Computed values

Compound, Space group, System, experiment, Functional, Average volume per atom [Å³/atom]
famatinite (Cu3SbS4), -, -, volume = 19.49 Å³/atom (diffraction), LDA, 18.8
SnGe3, R3m, -, -, GFN1-xTB (tight binding), 26.2
HgZn3S4, Cm, at 0.5 GPa, -, PBEsol, 20.5
3R-InSe, -, -1.2% (0001) biaxial strain, -, rev-vdW-DF2, 29.5